Simulation summary

Calculations on Au5ZnGa (space group Cm, No. 8) with r2SCAN yield a calculated band gap of 0.00 eV.
Calculations on CaTi3Bi4 (space group P-3m1) with r2SCAN yield a calculated band gap of 0.00 eV.
Calculations on RuB (space group P-6m2, No. 187) with PBEsol yield a calculated band gap of 0.00 eV.
Calculations on Hg7In32MoSe24 (space group P1) with HSE06 yield a calculated band gap of 0.00 eV.
With DD-r2SCANH with spin-orbit coupling, we obtain for Ag2CdSiS4 (space group I-42m, No. 121) a calculated band gap of 2.50 eV. In experiments on Ag2CdSiS4 (Pmn21), the band gap is 2.56 eV (powder, diffuse reflectance).
Calculations on CaZr4Se8 (space group R-3m, No. 166) with r2SCAN+rVV10 yield a calculated band gap of 0.00 eV.
Calculations on monoclinic LiVO3 (space group C2/c, No. 15) with TASK yield a calculated band gap of 3.78 eV. Measurements on it find a band gap of 3.1 eV (powder, 295 K, diffuse reflectance).
Calculations on ordered Sn0.5Ge0.5Se (space group Pmc2_1, No. 26) with DD-r2SCANH with spin-orbit coupling yield a calculated band gap of 1.14 eV.
With G0W0 with spin-orbit coupling, we obtain for body-centered tetragonal NbO2 (space group I4_1/a, No. 88) a calculated band gap of 1.26 eV. In experiments on it, the band gap is 0.88 eV.
Calculations on NaInS2 (space group R-3m, No. 166) with HSE06 yield a calculated band gap of 2.80 eV. Experimentally, it has a band gap of 2.3 eV.
With r2SCAN, we obtain for γ-Zn3(PO4)2 (space group P2_1/c, No. 14) a calculated band gap of 4.28 eV.
With HSE06, we obtain for TlZnPO4 (space group P2_1, No. 4) a calculated band gap of 5.08 eV.